DFT (r2SCAN) run on tetragonal CsCoC₄O₄ (I-4), biaxial ε∥ = -1.5%, (001) plane finished: atomic volume = 18.2 Å3/atom
HSE06+D3 run on CBrN (P4/nmm), at 0.5 GPa finished: atomic volume = 23.0 Å3/atom
DFT-LDA run on orthorhombic Pb₃CdSe₄ (Amm2), at a pressure of 1 GPa finished: atomic volume = 25.0 Å3/atom
DFT (r2SCAN) run on BaCa2NP (P4/mmm) finished: atomic volume = 24.7 Å3/atom
DFT (r2SCAN) run on tetragonal CrFe₅Pd₂ (I4/mmm) (remark: doubtful: the cells may be in different spin or electronic states, so their differences needn't come from the stated change) finished: atomic volume = 13.3 Å3/atom
rigid-ion Morse (force field) run on α-PbO2-type SnO₂ finished: atomic volume = 11.8 Å3/atom [experiment: SnO2 (P42/mnm): volume = 11.92 Å³/atom (diffraction)]
hybrid DFT (HSE06) run on ScAgTe2 (P3m1) finished: atomic volume = 29.3 Å3/atom
PET-OMat-S (machine-learned potential) run on VGeO4 (I41md) finished: atomic volume = 10.0 Å3/atom
DFT (PBEsol) run on tetragonal CaAl₂S₄ (I422), +1.6% uniaxial deformation along [100] finished: atomic volume = 21.3 Å3/atom
DFT (PBEsol) run on beta-NiMn, biaxial ε∥ = -0.5%, (001) plane finished: atomic volume = 11.8 Å3/atom [experiment: unstrained NiMn (Pm-3m): volume = 13.23 Å³/atom (diffraction)]
hybrid DFT (HSE06) run on triclinic Li₂HPS₄ (P1), -2% uniaxial deformation along [100] finished: atomic volume = 19.0 Å3/atom
SevenNet-0+D3(BJ) (machine-learned potential) run on monoclinic Ga₄Al₃As₇ (C2), C2-ordered, unlike-pair fraction 62% finished: atomic volume = 22.8 Å3/atom
HSE06+D3(BJ) run on triclinic C₁₀H₂₄Cu₂N₄O₈ (P-1), at a pressure of 1 GPa (remark: not the ground state) finished: atomic volume = 8.0 Å3/atom [experiment: C10H24Cu2N4O8 (P-1) at ambient pressure: volume = 8.57 Å³/atom (123 K, diffraction)]
DFT-LDA run on 3R-NbS₂, at a pressure of 2 GPa finished: atomic volume = 17.4 Å3/atom
PET-OMAD-S (machine-learned potential) run on orthorhombic Zr₃Ti₃C₂N₄ (Pmm2) finished: atomic volume = 10.8 Å3/atom
PET-MAD-S 1.6 (machine-learned potential) run on hexagonal TaTiPtAl₃ (P6₃mc) finished: atomic volume = 15.4 Å3/atom
DFT (PBEsol) run on CuGe (Immm) finished: atomic volume = 15.2 Å3/atom
DFT (r2SCAN) run on K2NaYCl6 (R-3), -3% biaxial strain in the (0001) plane finished: atomic volume = 28.1 Å3/atom
DFT (PBEsol) run on monoclinic ordered In₀.₇₅Al₀.₂₅As (Cm) finished: atomic volume = 26.8 Å3/atom
vdW-DF-cx run on monoclinic Ga₂SiSe (Cm) finished: atomic volume = 23.9 Å3/atom
SevenNet-l3i5 (machine-learned potential) run on Mg2Co2Pb (P4/mbm) (remark: doubtful: it relaxed to a cell whose proportions differ from the given one's by over 8%) finished: atomic volume = 17.0 Å3/atom
PET-OMAD-S (machine-learned potential) run on rhombohedral Rh₃Pb₂S₂ (R-3m), biaxial ε∥ = +0.8%, (0001) plane finished: atomic volume = 18.6 Å3/atom
DFT (r2SCAN) run on cubic K₃SeF (Pm-3m) finished: atomic volume = 26.5 Å3/atom
DFT (r2SCAN) run on tetragonal In₄GaSb₄As (I-4m2) finished: atomic volume = 32.6 Å3/atom